DFT results

C18H24N2O4 [P-1], at 1 GPa by AK13 → computed energy band gap 1.17 eV
Mg4ZnCdO6 [C2], +2% uniaxial strain along [010] by GLLB-SC → computed energy band gap 4.07 eV
Ni₄In₃Sn₃ [#13] by GGA-PBEsol → V/N 17.7 Å³/atom
Pb₃Sn₃S₂Te₄ [#99] by PET-OMat-S (machine-learned potential) → E_f -0.36 eV per atom
Cr₂Mn [#12], +3% biaxial strain in the (010) plane by PET-OMat-S (machine-learned potential) → V/N 12.0 Å³/atom
Sc₂ZnSb₄ [#115], +1.6% biaxial strain in the (001) plane by vdW-DF2 → V/N 27.6 Å³/atom
TaNbPt [Fmmm] by HSEsol → density of electronic states g(E) within roughly 0.2 eV on either side of the Fermi level 0.566 states/eV per atom
magnesium carbodiimide [#166], -3% uniaxial strain along [0001] by B3LYP → computed energy band gap 5.80 eV
MgZn2-type PuOs₂ by r²SCAN (remark: doubtful) → E_f -0.24 eV per atom
TiVB₂ [#14] by OFR2 (remark: doubtful: it includes the strain energy of another functional's geometry) → E_f -0.85 eV per atom
ordered InAs₀.₅Sb₀.₅ [#8] by GGA-PBEsol → computed energy band gap 0.00 eV [measured: InAs0.5Sb0.5 (alloy, zinc blende, F-43m): band gap = 0.11 eV (film, 5 K, magneto-infrared transmission)]
RuPdNi2B2 [Fmm2] by GGA-PBEsol (remark: doubtful: the average over energy may be far from the value at the Fermi level itself, and can even change the other way) → density of electronic states g(E) within roughly 0.2 eV on either side of the Fermi level 0.505 states/eV per atom
Mg2Ni2Al [Immm] by GGA-PBEsol → V/N 15.1 Å³/atom
BaY₂FeO₆ [#148] by r²SCAN (remark: doubtful) → largest single-site spin moment (m_max) 3.529 μ_B
NaCaLuF₆ [#143] by PBE0-1/3 → computed energy band gap 11.55 eV
FeZn₆ [#225], no spin by MS2 → V/N 13.9 Å³/atom
Mn₅In₂Al [#139] by r²SCAN (remark: doubtful: it relaxed to a cell whose proportions differ from the given one's by over 8%) → magnetization M 2.27 μB/atom
TiRu₂Al₅ [#47] by GGA-PBEsol (remark: without LO-TO splitting) → highest phonon wavenumber at q = 0 (without LO–TO splitting) 410 cm⁻¹
hexagonal tantalum diboride by r2SCAN-L → density of electronic states g(E) within roughly 0.2 eV on either side of the Fermi level 0.352 states/eV per atom, avg. Fermi velocity vF 8.491 10⁵ m/s
h-TiAl₂, at 6 GPa by r²SCAN → density of electronic states g(E) within roughly 0.2 eV on either side of the Fermi level 0.387 states/eV per atom
SrPt₄O₈ [#166] by GGA-PBEsol (remark: doubtful: the cells may be in different spin or electronic states, so their differences needn't come from the stated change) → density of electronic states g(E) within roughly 0.4 eV on either side of the Fermi level 0.706 states/eV per atom
MgHg₂Zn₃Te₆ [#25], at 1 GPa by GGA-PBEsol → harmonic average of the effective mass of holes over crystal directions 0.152 m₀
NaLaO2 [I41/amd] by GGA-PBEsol → V/N 16.1 Å³/atom
IrCo₂CuAl₄ [#166] by r²SCAN (remark: doubtful: the cells may be in different spin or electronic states, so their differences needn't come from the stated change) → V/N 12.3 Å³/atom
Pt₁₀SnPb [#47] by r²SCAN → lattice constant a 3.977 Å, cell length b 4.069 Å, unit-cell parameter c 12.04 Å, volumetric mass density 19.40 g/cm³, average nearest-neighbor distance ⟨dNN⟩ 2.803 Å
In₂MnHf₂S₆ [#12] by GGA-PBEsol → ⟨dNN⟩ (Hf site, 6-fold coordination) 2.528 Å
PbFCl-type NdSF by SevenNet-0 (machine-learned potential) → V/N 18.2 Å³/atom [measured: volume = 17.88 Å³/atom (diffraction)]
LiAgSr₂Te₂F₂ [#115] by DFT-LDA → E_f -2.25 eV per atom
C10H18Br2N4S2Sn [P-1] by PET-MAD-S 1.6+D3(BJ) (machine-learned potential) → V/N 11.3 Å³/atom [measured: volume = 11.75 Å³/atom (293 K, diffraction)]
β-TeO2 [Pbca] by r2SCAN+D3(BJ) → electron band mass 0.52 m₀
CsAg2Br3 [Cmcm] by GGA-PBEsol → speed of sound (shear waves, polycrystal) 1.004 km/s, elastic Debye temperature θD 104.3 K
CuHg₂AlSe₄ [#8], -1% uniaxial strain along [001] by SG4 → V/N 24.6 Å³/atom